DFT results

| Crystal | Space group | Case | Functional | Magnetization M [μ_B/atom] | experiment |
|---|---|---|---|---|---|
| CoMn | P4/mmm | lattice parameters set to IrMn values | GGA-PBEsol | 0.50 | - |
| CeIrAl4Ge2 | P4/mmm | - | PBEsol+SOC | 0.05 | - |
| TiAl3-type Pt₃V | - | - | optB88-vdW | 0.15 | saturation moment per atom 0.025 μB (4.2 K, high-field magnetization to 150 kOe) |
| CeGa | Cmcm | - | optB88-vdW+SOC | 0.47 | - |